DFT results

When RuCoNiSi6 [P3m1, no. 156] is calculated with PET-OMat-S (machine-learned potential), the incompressibility is 151 GPa.
In the lab, GaAs (F-43m) shows a bulk modulus of 75.4 GPa (single crystal, 298 K, from single-crystal elastic constants). When rock-salt GaAs [Fm-3m, no. 225] is calculated with PBE+D3(BJ), the incompressibility is 80 GPa.
When BaCaTi2O6 [Fm-3m] (on the lattice of BaSrTi2O6) is calculated with MACE-MPA-0+D3(BJ) (machine-learned potential), the incompressibility is 172 GPa.
When Mn2Co4GaSn [R-3m, no. 166] is calculated with MACE-MPA-0 (machine-learned potential), the incompressibility is 165 GPa.
When CdMnO2 [C2/m] is calculated with PET-OMat-S (machine-learned potential) (remark: doubtful), the incompressibility is 131 GPa.
When WP [P-6m2, no. 187] is calculated with r2SCAN meta-GGA, the incompressibility is 254 GPa.
When ordered In0.5Ga0.5P [P3m1, no. 156] is calculated with PET-OMat-S (machine-learned potential), the incompressibility is 66 GPa.
We ran MACE-MPA-0 (machine-learned potential) on SrNi2Ag3 [P6/mmm, no. 191] and found that its incompressibility is 67 GPa.
When rock-salt MgTe is calculated with r2SCAN meta-GGA, the incompressibility is 50 GPa.
We ran SevenNet-l3i5 (machine-learned potential) on TiGe2S2O4 [P1] and found that its incompressibility is 25 GPa.
When VCoSi [F-43m] is calculated with PET-OMat-S (machine-learned potential), the incompressibility is 190 GPa.
In the lab, CoAl (Pm-3m) shows a bulk modulus of 162 GPa. We ran GGA-PBEsol on β-CoAl and found that its incompressibility is 194 GPa.
We ran PET-OMat-S (machine-learned potential) on MnFePd3Ni3 [P-4m2, no. 115] and found that its incompressibility is 161 GPa.
When antiperovskite Rb3AuO is calculated with GGA-PBEsol, the incompressibility is 18 GPa.
We ran PET-OMat-S (machine-learned potential) on Fe5Co3Mn2 [P4/mmm, no. 123] and found that its incompressibility is 194 GPa.
When In3Ga2AlSb6 [P3m1, no. 156] is calculated with PET-OMat-S+D3(BJ) (machine-learned potential), the incompressibility is 44 GPa.